We ran vdW-DF on Ba1 O5 Si1 Zr1 (space group C2/c) and found that its cell volume per atom is 15.0 A^3/atom.

We ran r2SCAN-L on Si1 Ti1 Zr1 (space group P-62m) and found that its cell volume per atom is 17.5 A^3/atom.

We ran HSE06 hybrid DFT on Ba1 O3 (space group Aea2) (at p = 5 GPa) and found that its cell volume per atom is 15.5 A^3/atom.

We ran DFT (PBEsol) on TaNb3As2P2 (space group Cm) (-1.2% biaxial strain in the (001) plane) and found that its cell volume per atom is 16.1 A^3/atom.

We ran HSE06 hybrid DFT on Ni1 V1 (space group P2_1/m) (uniaxial [010] strain of +1.6%) and found that its cell volume per atom is 11.6 A^3/atom.

When beta-cobalt pyroarsenate is calculated with HISS, the cell volume per atom is 11.8 A^3/atom. As measured, Co2As2O7 (P-1) has a volume of 11.81 Å³/atom (295 K, diffraction).

We ran TM on Ag2 Mg1 Se4 Si1 (space group I-42m) (uniaxial [001] strain of -1.5%) and found that its cell volume per atom is 24.7 A^3/atom.

When Ba1 Ca1 O6 Se2 (space group R-3) is calculated with SevenNet-0+D3(BJ) (machine-learned potential), the cell volume per atom is 17.0 A^3/atom.

We ran DFT (PBEsol) on N1 O1 Ti4 (space group P2/m) and found that its cell volume per atom is 12.0 A^3/atom.

When Ba4AsP (space group P4/mmm) is calculated with r2SCAN+SOC, the cell volume per atom is 39.0 A^3/atom.

We ran r2SCAN+D4 on Ag1 Ga4 In1 S1 Se4 Te3 (space group Cm) and found that its cell volume per atom is 27.2 A^3/atom.

We ran r2SCAN meta-GGA on Cd2 Hg1 Mg1 Te4 (space group P2/m) and found that its cell volume per atom is 28.2 A^3/atom.

We ran r2SCAN meta-GGA on Ag1 O4 V1 Zn1 (space group I-4) and found that its cell volume per atom is 15.2 A^3/atom.

When bismuth telluride (Bi2Te3) (space group P2_1/m) is calculated with r2SCAN meta-GGA, the cell volume per atom is 37.8 A^3/atom. Experimentally, Bi2Te3 (R-3m) has a volume of 33.87 Å³/atom (diffraction).

We ran rVV10 on N1 Sb1 Te1 (space group P2_1/c) and found that its cell volume per atom is 34.5 A^3/atom.

We ran r2SCAN meta-GGA on Cd1 La1 Mg4 (space group P4/mmm) and found that its cell volume per atom is 24.7 A^3/atom.